DFT results

Crystal, Symmetry, Case, experimental value, Method, Remark, Result
LaNi2B2C (lanthanum nickel borocarbide), #139, "neutral Ni-on-B antisite (NiB), 30-atom simulation cell, with respect to the elemental phases", -, PET-OMat-S (machine-learned potential), -, formation energy E_f 1.77 eV
InGa2P3, #4, -, -, DFT-HSE06, -, calculated largest energy gap near the Fermi level 1.977 eV; calculated HOMO-LUMO energy gap ΔEHL 1.977 eV
Hf2TiS6, #164, "Hf-site In (InHf), 12.5% In-doped", -, r2SCAN+D3(BJ), doubtful, total spin moment ms of the cell 0.330 μ_B; maximum site-projected spin moment 0.015 μ_B
SrPd2As2, #139, "Pd-site Ag (AgPd), 25% Ag-doped", -, DFT-r2SCAN, -, density of electronic states g(E) within roughly 0.4 eV on either side of the Fermi level 0.340 states/eV per atom
SnP (tin monophosphide), #164, "Sn-site Bi (BiSn), site fraction 1/18", -, DFT-PBE, -, a-axis length 4.159 Å; c 7.019 Å; average distance from the dopant site to its 3 nearest neighbors 2.763 Å; ΔV/V (per-atom volumes) 0.817 %
marcasite-type osmium diphosphide, -, -, "a = 5.101, b = 5.902, c = 2.918 Å (diffraction, on the paper's own axes)", DFT-PBE, -, a-axis length 5.129 Å; b lattice parameter 5.937 Å; c 2.948 Å
B1 sodium fluoride, -, -, -, DFT-r2SCAN, -, conduction-band effective mass 0.57 m0
ordered MgSe0.5S0.5, #123, -, -, DFT-PBEsol, -, ΔE_mix vs. Fm-3m MgS and Fm-3m MgSe 23.63 meV/atom
ordered AlP0.75Sb0.25, #38, "neutral Sb-on-Al antisite (SbAl) (next to 2 P and 2 Sb), 32-atom simulation cell, with respect to the elemental phases", -, DFT-PBE, doubtful, formation energy E_f 2.60 eV
ScAgS2, R3m, "(11-20) surface, 3.7 Å film", -, DFT-PBEsol, -, E_surf 0.47 J m-2
L21 MnAu2Al, -, -, -, DFT (LDA), -, density of electronic states g(E) within roughly 0.2 eV on either side of the Fermi level 0.406 states/eV per atom; mean carrier speed at the Fermi energy 7.825 10⁵ m/s; electron spin polarization in an energy window around EF -26.23 %; maximum site-projected spin moment 3.720 μ_B
Hf2Zr2CN3, R3m, "(11-20) surface, 8.1 Å film", -, PET-OMAD-S (machine-learned potential), -, E_surf 3.01 J m-2
ordered Mg0.5Cd0.25Zn0.25O, #156, "(11-20) surface, 5.1 Å slab", -, DFT-PBE, -, CBM depth below vacuum 3.92 eV
wurtzite CuI, P63mc, -, "CuI (γ, zincblende, F-43m): band gap 3.12 eV (0 K, direct)", DFT-HSE06, -, calculated bandgap 2.73 eV
SnTe (tin monotelluride), #166, "nanosheet, 3 monolayers", "SnTe (Fm-3m): electron affinity 4.2 eV (8e+20 carriers per cm³, from Al-Al2O3-SnTe junction, tunnelling)", HSEsol, -, CBM depth below vacuum 4.20 eV
Y2Sc3N5, C2/m, "neutral N vacancy (site 3 of 3), 30-atom cell, from the pure elements", -, MACE-MPA-0 (machine-learned potential), -, formation energy E_f 2.84 eV
ordered Ga2Te0.5S1.5Se, #1, -, -, MACE-MPA-0 (machine-learned potential), -, bulk modulus B 31 GPa
β-manganese monoboride, -, "(001) surface, 6.1 Å slab", -, DFT-PBEsol, -, workfunction 4.90 eV
B4 magnesia, -, "(10-10) surface, 14.3 Å slab", MgO (Fm-3m): mean surface energy 1.2 J/m² (approximate), DFT-PBE, doubtful: it includes the strain energy of another functional's geometry, E_surf 1.43 J m-2
Ru2ZnGe, P4/mmm, "(110) surface, 4.2 Å film", -, vdW-DF-cx, -, workfunction 4.82 eV
CoNiGeSi, #26, "(010) surface, 11.6 Å slab", -, DFT-PBE, -, density of electronic states g(E) within roughly 0.2 eV on either side of the Fermi level 0.365 states/eV per atom
AgBi2S3Br, #11, "(010) surface, 4.0 Å slab", -, SevenNet-l3i5 (machine-learned potential), -, E_surf 0.12 J m-2
ordered Cd0.5Zn0.5S, #156, "(11-20) surface, 5.9 Å slab", -, DFT-PBEsol, -, VBM depth below vacuum 6.14 eV
LuZrPt4, #12, -, -, DFT-PBE, -, average distance from Pt to its 10 nearest neighbors 2.917 Å
monoclinic hafnium dioxide, -, "(001) surface, 10.3 Å slab", -, DFT-PBEsol, -, average distance from each atom to its closest neighbor 2.004 Å; extent of the slab's atomic coordinates along the surface normal 9.895 Å; shortest nearest-neighbor distance 1.945 Å
AlBiO3, #148, "(11-20) surface, 7.6 Å slab", -, HSE03, -, calculated bandgap 3.62 eV
chalcopyrite BeSiAs2, #122, "(110) surface, 15.1 Å slab", -, HSE06@PBE, -, calculated minimum direct band gap 1.732 eV
PbGeO3 (lead metagermanate), #12, "(001) surface, 20.1 Å slab", -, DFT-PBEsol, -, VBM depth below vacuum 5.33 eV
Sc2InN3, #164, -, -, DFT-PBE, -, E_form -1.15 eV per atom
BaNiS2, P4/nmm, -, -, DFT-r2SCAN, -, density of electronic states g(E) within roughly 0.2 eV on either side of the Fermi level 0.382 states/eV per atom
NiAs-type chromium(II) telluride, #194, "(10-10) surface, 10.5 Å slab", -, DFT-r2SCAN, -, density of electronic states g(E) within roughly 0.2 eV on either side of the Fermi level 0.329 states/eV per atom; electron spin polarization in an energy window around EF 89.67 %; maximum site-projected spin moment 3.936 μ_B
MoSSe, -, "S-site As (AsS) in a sheet, 14.3% As-doped", -, DFT-PBEsol, doubtful, workfunction 5.29 eV